Simulation summary

crystal; symmetry; method; volume [Å^3/atom]; experiment
bct C; I4/mmm; RPBE+SOC; 6.1; C (Fd-3m): volume = 5.67 Å³/atom (303 K, diffraction)